Simulation summary

r2SCAN meta-GGA run on Ba2PtSi in #38, Cs dopant on a Ba site (CsBa) (next to 6 Ba, 3 Pt and 4 Si), 1 out of 16 finished: DOS within ~0.4 eV of E_F = 0.548 states/eV per atom
r2SCAN meta-GGA run on CsRh2As2(101) in #139, 3.8 Å thick (remark: doubtful) finished: DOS within ~0.2 eV of E_F = 0.959 states/eV per atom
DFT-LDA run on Rb2TiCl4Br2(100) in #139, 14.3 Å thick finished: conduction band minimum below the vacuum level = 4.95 eV
WC run on Cs2TaF2Br4(110) in #12, 12.2 Å thick (remark: doubtful: it includes the strain energy of another functional's geometry) finished: surface energy γ = 0.08 J/m2
optB88-vdW run on PdNi2B in #63 (remark: doubtful: it includes the strain energy of another functional's geometry) finished: ΔE_f = -0.20 eV per atom
r2SCAN meta-GGA run on hcp Ba(0001), 3.6 Å thick finished: average nearest-neighbor distance = 4.510 angstrom, vertical distance between the film's topmost and bottommost nuclei = 0.000 angstrom, shortest interatomic distance = 4.510 angstrom
GGA-PBEsol run on InAl4As4Sb(11-20) in #160, 6.2 Å thick finished: ionization potential (IP) = 5.15 eV
GGA-PBEsol run on Ti6NbBi in Amm2, Pb substituting for Bi, 1 in 4 finished: DOS within ~0.4 eV of E_F = 1.226 states/eV per atom
GGA-PBEsol run on V3Cr4 in R3m finished: elastic tensor component C33 = 324.9 GPa, elastic tensor component C44 = 126.4 GPa, ν_H = 0.341, polycrystalline longitudinal elastic wave velocity v_l = 7.062 km/s, v_t (polycrystal) = 3.472 km/s, θ_D from elastic constants = 509.9 K
GGA-PBEsol run on TiWNiCu in #99 finished: ΔE_f = -0.01 eV per atom
GGA-PBEsol run on Ti2Te3(001) in #12, 17.3 Å thick finished: DOS within ~0.2 eV of E_F = 0.779 states/eV per atom
SCAN0 run on 3R-CuCNS, Nb dopant on a Cu site (NbCu), 1 out of 8 (remark: doubtful) finished: calculated width of the largest electronic gap close to E_F = 2.142 eV [experimental value: undoped CuCNS (beta, hexagonal (rhombohedral), R3m): band gap = 3.6 eV (powder, UV-visible absorption)]